1. RbInO [No. 12]: optB86b-vdW cell volume per atom 24.6 Å3/atom
2. Cu8Au [No. 139]: DFT-r2SCAN cell volume per atom 12.2 Å3/atom
3. Cu2Sn [No. 129]: DFT-r2SCAN cell volume per atom 15.7 Å3/atom
4. ScHf3 [P63/mmc]: DFT-r2SCAN cell volume per atom 22.6 Å3/atom
5. HfRhCu2 [I4/mmm]: r2SCAN+rVV10 cell volume per atom 14.1 Å3/atom
6. Pb4TiO10 [P-1]: DFT-HSE06 cell volume per atom 13.1 Å3/atom
7. Pd6CuZn2 [No. 136]: DFT-r2SCAN cell volume per atom 14.1 Å3/atom
8. Hf6N5 [No. 12]: DFT-r2SCAN cell volume per atom 12.6 Å3/atom
9. LiSn2As3 [No. 9]: DFT-r2SCAN cell volume per atom 26.9 Å3/atom
10. ferrous perrhenate [No. 12]: DFT-r2SCAN cell volume per atom 16.1 Å3/atom
11. Al2CS [I-42d]: r2SCAN+rVV10 cell volume per atom 15.1 Å3/atom
12. VReO4 [C2/m]: DFT-r2SCAN cell volume per atom 10.3 Å3/atom
13. Ag2HgSiSe2S2 [No. 5]: r2SCAN+rVV10 cell volume per atom 23.3 Å3/atom
14. Zn24Ga23AsO24N24 [No. 8]: DFT-r2SCAN cell volume per atom 11.7 Å3/atom
15. CdBeS2 [No. 122]: DFT-r2SCAN cell volume per atom 19.1 Å3/atom
16. NaLi23Nb8O32 [No. 8]: DFT-HSE06 cell volume per atom 9.4 Å3/atom
17. Sr2HfO4 [P42/ncm]: DFT-HSE06 cell volume per atom 15.2 Å3/atom
18. Sr5Bi2O2 [Ima2]: DFT-r2SCAN cell volume per atom 30.4 Å3/atom
19. Mo5C2 [No. 15]: DFT-r2SCAN cell volume per atom 12.9 Å3/atom
20. BiMnVO5 [P-1]: DFT-r2SCAN cell volume per atom 14.0 Å3/atom
21. MnGa31Sb24As8 [Cm]: r2SCAN+rVV10 cell volume per atom 26.9 Å3/atom
22. Ca2(O2)F2 [P-3m1]: r2SCAN+rVV10 cell volume per atom 13.5 Å3/atom
23. La7Ti8RuSb8O48 [C2]: DFT-PBEsol cell volume per atom 12.9 Å3/atom
24. DyPdTl [P-62m]: DFT-r2SCAN cell volume per atom 21.9 Å3/atom; vs experiment: volume 21.39 Å³/atom (diffraction)
25. β-NaFeO2-type magnesium tin nitride: r2SCAN+rVV10 cell volume per atom 13.8 Å3/atom
26. FeIrO4 [No. 109]: r2SCAN+rVV10 cell volume per atom 10.2 Å3/atom
27. NdZnGa [No. 186]: DFT-r2SCAN cell volume per atom 21.7 Å3/atom
28. sphalerite-type cadmium(II) telluride: r2SCANh cell volume per atom 35.2 Å3/atom; vs experiment: volume 34.01 Å³/atom (diffraction)
29. BaP2 [No. 14]: r2SCAN+rVV10 cell volume per atom 26.6 Å3/atom
30. bismuth copper oxytelluride [No. 129]: r2SCANh cell volume per atom 19.4 Å3/atom
31. Sr3CaCl4F4 [No. 99]: DFT-HSE06 cell volume per atom 19.4 Å3/atom
32. CaYCuSe3 [Cmcm]: DFT-r2SCAN cell volume per atom 23.3 Å3/atom